DFT-PBEsol gives Zr$_3$TaPt$_2$Ge$_4$ [Cm] a transverse speed of sound in a polycrystal of 2.208 km/s and an elastic Debye temperature of 286.2 K.
HSE06+D3 predicts that a sheet of RhGaSe3 [P21/m] (1 layer) has an electron affinity of 4.40 eV.
r2SCAN+D3(BJ) gives the (11-20) Zr4InSiC2 surface [P-6m2] (8.3 Å thin film) a work function of 2.90 eV.
mBEEF gives HfIr$_2$Zn [Fm$\bar{3}$m] (remark: doubtful) a density of states within about 0.4 eV of the Fermi level of 0.166 states/eV per atom.
DFT-PBEsol gives CaTaGe [P4/nmm] a bulk modulus of 69 GPa.
mBEEF gives elemental silver(311) (7.3 Å film) a density of states within about 0.2 eV of the Fermi level of 0.257 states/eV per atom.
DFT-PBEsol predicts that Fe$_3$Ni(0001) [R$\bar{3}$m] (4.8 Å film) has a calculated band gap of 0.00 eV.
DFT-PBEsol predicts that an As$_\text{O}$ center (next to 1 Ti and 2 V) in TiVO$_4$ [I4$_1$md] (1 in 24) (remark: doubtful: the cell isn't fully relaxed) has a density of states within about 0.4 eV of the Fermi level of 0.375 states/eV per atom, a spin polarisation near the Fermi level of 73.33 %, a net spin moment of the cell of 9 μB and a largest spin moment on one atom of 1.243 μB.
DFT-HSE06 predicts that the (100) surface of Ba2CrO3F [P4/nmm] (9.8 Å film) has an ionization energy of 3.38 eV.
DFT-r2SCAN predicts that the (100) surface of Au3Ag4Sn2 [C2/m] (8.9 Å film) has a work function of 4.50 eV.
As measured, ScNbO4 (P2/c) has an optical gap of 4.8 eV (from a fit with excitons, not a Tauc plot, at room temperature, by diffuse reflectance, on a powder). DFT-PBEsol gives a Zn$_\text{Sc}$ center in wolframite-type scandium niobate (1 in 8) a calculated widest gap near the Fermi level of 3.562 eV and a calculated gap between filled and empty levels of 0.000 eV.
DFT-r2SCAN gives Ba$_2$Mg$_4$GaSn$_3$ [C222] a lattice constant a of 6.814 Å, a lattice constant b of 6.872 Å and a lattice constant c of 12.18 Å.
DFT-PBEsol gives the (100) surface of BaMnP [P4/nmm] (9.4 Å film) a work function of 2.75 eV.
DFT-HSE06 gives the (10-10) surface of TaNiGa [P-62m] (10.9 Å film) (remark: doubtful: it includes the strain energy of another functional's geometry) a surface energy of 2.82 J/m2.
HISS gives In$_2$Ga$_3$As$_2$Sb$_3$(100) [Imm2] (4.3 Å film) (remark: doubtful: it includes the strain energy of another functional's geometry) a surface energy of 0.46 J/m2.
DFT-PBEsol gives a neutral C vacancy (site 2 of 3) in Zr4V2C3N3 [P3m1] (36-atom cell) (remark: doubtful: the cells may differ in a second way, such as a distortion that only some of them made, so their differences needn't come from the stated change) a density of states within about 0.4 eV of the Fermi level of 0.421 states/eV per atom.
DFT-r2SCAN predicts that the (001) surface of AuCuIn [I4/mmm] (6.8 Å film) has a work function of 4.28 eV.
DFT-HSE06 gives BaIr(11$\bar{2}$0) [P6$_3$/mmc] (7.9 Å film) (remark: doubtful) a work function of 2.59 eV.
PET-OMat-S (machine-learned potential) gives aluminium vanadate(110) [Cmcm] (9.1 Å film) a surface energy of 1.26 J/m2.
DFT-PBEsol gives a thin film exposing the (101) face of ScZrSe (about 10 Å thick (on the ordered crystal's own axes), with Y for the outermost Sc) a mean distance to the nearest neighbour of 2.710 Å, a height between the outermost atoms of 9.720 Å and a distance from a replaced site to the nearest atom of the rest of the film of 2.760 Å.
r2SCAN+SOC predicts that a W$_\text{Pd}$ center (4-fold site) in palladium silicide [P31m] (1 in 18) has a density of states within about 0.4 eV of the Fermi level of 0.328 states/eV per atom.
DFT-PBEsol gives germania(010) [Pna2$_1$] (10.8 Å film) an ionization energy of 7.93 eV.
DFT-r2SCAN predicts that Cs substituting for K in K2AuMnBr6 [P-1] (1 in 6) has a net spin moment of the cell of 12 μB and a largest spin moment on one atom of 3.977 μB.
vdW-DF-cx gives a neutral Ga vacancy (10-fold site) in BaCo2Ga9 [P6/mmm] (24-atom cell, from the pure elements) (remark: doubtful: it includes the strain energy of another functional's geometry) a defect formation energy of 1.37 eV.